DFT results

Q: What does r2SCAN give for Sc3Rh2In3 [P-62m]?
A: The lattice parameter a is 7.460 Å, the unit cell dimension c is 3.270 Å, the crystal density is 7.221 g cm⁻³ and the average nearest-neighbor distance is 2.824 Å.

Task: estimate the r2SCAN result for V2Co3 [I4/mmm] (external pressure of 8 GPa).
Answer: lattice parameter a 2.508 Å, unit cell dimension c 17.57 Å, crystal density 8.375 g cm⁻³, average nearest-neighbor distance 2.437 Å, distance from vanadium to the closest atom in its first coordination shell 2.474 Å and first-shell V bond distance (max.) 2.579 Å

Q: What does r²SCAN+D3(BJ) give for 1T-HfTe2 [P-3m1] (at 1 GPa)?
A: The lattice parameter a is 3.943 Å, the unit cell dimension c is 6.617 Å, the crystal density is 8.083 g cm⁻³, the average nearest-neighbor distance is 2.870 Å, the distance from hafnium to the closest atom in its first coordination shell is 2.870 Å and the first-shell Hf bond distance (max.) is 2.870 Å.
Experimentally, HfTe2 (P-3m1) at ambient pressure has a = 3.951, c = 6.658 Å.

Q: What does r²SCAN+rVV10 give for Sb2Se2Te [R-3m]?
A: The lattice parameter a is 4.119 Å, the unit cell dimension c is 29.46 Å, the crystal density is 6.088 g cm⁻³ and the average nearest-neighbor distance is 2.877 Å.
In experiments on it, a = 4.115 Å (tetradymite type).